Computed values

AlB5N5P (Amm2) by HSE06@PBE -> theoretical E_gap 1.50 eV
TaAlS4 (P-6m2) by PBE+rVV10L -> average DOS within approximately ±0.4 eV of the Fermi level 0.645 states/eV per atom
ZnB2I8 (P-3m1) by SevenNet-l3i5+D3(BJ) (machine-learned potential) -> softest optical mode frequency at q = 0 (negative if unstable) -42.84 cm⁻¹
C (carbon), ultrathin sheet, biaxial in-plane strain ε = -0.8% by SCAN (remark: doubtful) -> work function φ 4.16 eV
Zn2SiO4 (zinc orthosilicate) (I4/mmm) by PBE -> conduction-band effective mass 0.28 m_0
NaLiMn2O4 (P2) by r2SCAN -> magnetic moment 0.00 Bohr magnetons per atom
MnSe2O6 (P21/c) by LAK -> magnetic moment 0.33 Bohr magnetons per atom
ordered Si0.5Ge0.25Sn0.25 (P-4m2) by LDA -> average volume per atom 23.5 Å³ per atom
PdPtNi2Si4 (Pm), +4.5% uniaxial strain along [010], other dimensions held by SCAN -> theoretical E_gap 0.00 eV
Si7Ge4Sn3 (Cm) by PET-OMat-S (machine-learned potential) -> incompressibility 62 GPa
CrF3 (R-3c), on the lattice of MoF3 by PBEsol -> theoretical direct band gap 1.212 eV
MnSnO3 (manganese metastannate) (R3c) by PET-OMat-S (machine-learned potential) -> softest optical mode frequency at q = 0 (negative if unstable) 138.9 cm⁻¹
MnFeCo3Ni3 (P-4m2) by r2SCAN+rVV10 -> average DOS within approximately ±0.2 eV of the Fermi level 0.602 states/eV per atom, spin polarisation in the vicinity of the Fermi level -47.17 %, largest atomic spin magnetic moment 3.605 μB
α-tungsten silicide by r2SCAN+SOC -> average DOS within approximately ±0.2 eV of the Fermi level 0.071 states/eV per atom
AuO2Cl (Cmcm), external pressure of 1.5 GPa by PBE -> average volume per atom 17.0 Å³ per atom
cubic indium monophosphide (F-43m), -1.2% (110) biaxial strain by GFN1-xTB (tight binding) -> elastic strain energy 2.678 meV/atom, average in-plane stress (tensile positive) -1.352 GPa
MoRh5 (Cm) by LDA -> average distance from the Rh site to its 12 nearest neighbors 2.677 Å
SrCo2HfO6 (R-3c) by r2SCAN -> largest atomic spin magnetic moment 2.920 μB
PtNiSi2 (Pmn21), +0.5% uniaxial strain along [010] by PBEsol -> longest Pt bond length in the first coordination shell 2.808 Å, average Poisson strain -0.176 %
Mn2CoSn (F-43m) by PBE -> heat of formation 0.12 eV/atom
TaCo2Ti (P4/mmm), under +2.4% shear between [001] and [110] by SevenNet-0 (machine-learned potential) (remark: doubtful: it relaxed to a cell whose proportions differ from the given one's by over 8%) -> elastic strain energy 1.030 meV/atom, shear stress 0.986 GPa
hexagonal indium mononitride, +1.5% (0001) biaxial strain by PBE (remark: without LO-TO splitting) -> ω_max(Γ) 531 cm⁻¹ [observed: InN (F-43m): highest zone-centre phonon 457 cm⁻¹ (film, Raman scattering)]
zinc-blende aluminium arsenide by PBEsol -> relative permittivity εr (electronic contribution, averaged over directions) 9.597, n∞ (orientational average) 3.098, double refraction (ne − no) 0.000 [observed: electronic permittivity 8.2 (zinc-blende), refractive index 2.95 (at 850 nm)]
B2S2Te (I41md) by PET-OMat-S (machine-learned potential) -> heat of formation -0.13 eV/atom